Calculated properties

GGA-PBEsol predicts that CaSO4 (space group F-43m) (remark: without LO-TO splitting) has a top zone-centre optical mode of 1081 1/cm. When CaSO4 (Cmcm) is measured, the highest zone-centre phonon is 1160 cm⁻¹ (Raman). GGA-PBEsol gives Pb4TeSe3 (space group Pm-3m) (-3.6% uniaxial strain along [111]) (remark: without LO-TO splitting) a top zone-centre optical mode of 111 1/cm. PBE+D3(BJ) gives AgTe (space group F-43m) (remark: without LO-TO splitting) a top zone-centre optical mode of 152 1/cm. PET-MAD-S 1.6 (machine-learned potential) gives HfMoW₂Si₅ (space group Cm) (remark: without LO-TO splitting) a top zone-centre optical mode of 407 1/cm.